{"formula": "Mo3Mn", "sg": "Cmmm, #65", "xc": "HSE03", "remark": "doubtful", "min. optical phonon freq. at Γ (imag. as negative) [cm^-1]": 82.27}
{"formula": "TaGe", "sg": "Fm-3m, #225", "xc": "HSE06", "theoretical energy gap [eV]": 0.00}
{"formula": "Sr3Se2Te", "sg": "P-3m1", "xc": "LDA", "min. optical phonon freq. at Γ (imag. as negative) [cm^-1]": 75.09}
{"formula": "cubic aluminum nitride", "sg": "F-43m, #216", "case": "at p = 6 GPa", "xc": "LDA", "volume per atom [Å3/atom]": 10.0, "lab value": "AlN (P63mc) at ambient pressure: volume = 10.43 Å³/atom (diffraction)"}
{"formula": "Sr2SeH2", "sg": "I4/mmm, #139", "xc": "MACE-MPA-0 (machine-learned potential)", "polycrystalline shear modulus in the Voigt-Reuss-Hill approximation [GPa]": 23.06, "Young's modulus (Voigt–Reuss–Hill average) [GPa]": 56.51, "elastic modulus C11 [GPa]": 97.50, "elastic modulus C12 [GPa]": 3.89, "elastic modulus C13 [GPa]": 11.28, "elastic modulus C33 [GPa]": 64.28}
{"formula": "D0c Pt3Al", "xc": "WC", "DOS within ~0.4 eV of EF [states/eV per atom]": 0.546}
{"formula": "Sc2InAl2N5", "sg": "R-3m, #166", "xc": "LDA", "theoretical energy gap [eV]": 0.79}
{"formula": "InTaO4 (indium tantalate)", "sg": "C2/m, #12", "case": "uniaxially strained by +0.75% along [010]", "xc": "PBEsol", "min. optical phonon freq. at Γ (imag. as negative) [cm^-1]": 63.70, "mean high-frequency relative permittivity": 4.279, "mean long-wavelength refractive index": 2.069}
{"formula": "D022 VPd3", "sg": "I4/mmm, #139", "xc": "r2SCAN", "a-axis lattice constant [angstrom]": 3.856, "unit-cell edge length c [angstrom]": 7.785, "D_calc [g/cm³]": 10.62, "average nearest-neighbour interatomic distance [angstrom]": 2.726, "smallest first-neighbour distance of vanadium [angstrom]": 2.726, "distance from vanadium to the furthest atom in its first coordination sphere [angstrom]": 2.739, "lab value": "a = 3.847, c = 7.753 Å (diffraction)"}
{"formula": "GeSi7C2", "sg": "R3m, #160", "case": "under biaxial strain of -3% in the (0001) plane", "xc": "optB88-vdW", "DOS within ~0.2 eV of EF [states/eV per atom]": 0.170}
{"formula": "LiKSO4", "sg": "I-4, #82", "xc": "HSE06", "volume per atom [Å3/atom]": 15.9, "lab value": "LiKSO4 (P63): volume = 14.12 Å³/atom (diffraction)"}
{"formula": "LaInCN2O2", "sg": "P3m1, #156", "xc": "SevenNet-l3i5 (machine-learned potential)", "volume per atom [Å3/atom]": 14.9}
{"formula": "AtBr3", "sg": "Cmc21", "case": "on the lattice of AtCl3", "xc": "DD-r2SCANH", "theoretical lowest direct bandgap [eV]": 1.569}
{"formula": "Au3VTe4", "sg": "P-43m, #215", "xc": "rev-vdW-DF2", "elastic modulus C44 [GPa]": 14.32, "Poisson's ratio from the Hill-averaged bulk and shear moduli": 0.289, "longitudinal wave velocity of the polycrystalline aggregate [km s⁻¹]": 2.391, "polycrystalline shear wave velocity [km s⁻¹]": 1.302, "Debye temperature ΘD from the average sound velocity [K]": 138.2}
{"formula": "Ca2Zn3Al", "sg": "Cm, #8", "xc": "r2SCAN", "DOS within ~0.2 eV of EF [states/eV per atom]": 0.416, "ħω_p (directional average) [eV]": 4.200, "ρ × λ (directional average) [10⁻¹⁶ Ω m²]": 18.86}
{"formula": "CdMg3STe3", "sg": "R3m, #160", "xc": "HSE06", "theoretical lowest direct bandgap [eV]": 2.468, "hole effective mass mh* harmonically averaged over directions [m₀]": 0.416}
{"formula": "SrZnSi2N4", "sg": "I-4, #82", "case": "in the unit cell of CaZnSi2N4", "xc": "HSE06", "theoretical energy gap [eV]": 3.52}
{"formula": "SnTe2 (tin ditelluride)", "sg": "P-3m1, #164", "xc": "r2SCAN+rVV10", "volume per atom [Å3/atom]": 30.8}
{"formula": "Sr3Sc2Au2O5Se2", "sg": "I4/mmm", "xc": "r2SCAN+D3(BJ)", "CBM effective mass [m₀]": 0.40}
{"formula": "MgPd2Ga", "sg": "P4/mmm, #123", "xc": "LDA", "min. optical phonon freq. at Γ (imag. as negative) [cm^-1]": 118.5}
{"formula": "FrKBr2", "sg": "R-3m, #166", "xc": "PET-MAD-S 1.6+D3(BJ) (machine-learned potential)", "min. optical phonon freq. at Γ (imag. as negative) [cm^-1]": 35.34}
{"formula": "Hf2RuRh", "sg": "P4/mmm", "xc": "PBEsol", "electrical resistivity at 300 K [μΩ·cm]": 20.2}
{"formula": "MgTa2Ti", "sg": "P4/mmm", "xc": "MACE-MPA-0 (machine-learned potential)", "min. optical phonon freq. at Γ (imag. as negative) [cm^-1]": 64.48}
{"formula": "Zr3Pb", "sg": "Cmcm, #63", "xc": "PBEsol", "remark": "without LO-TO splitting", "top zone-centre optical mode [cm^-1]": 197}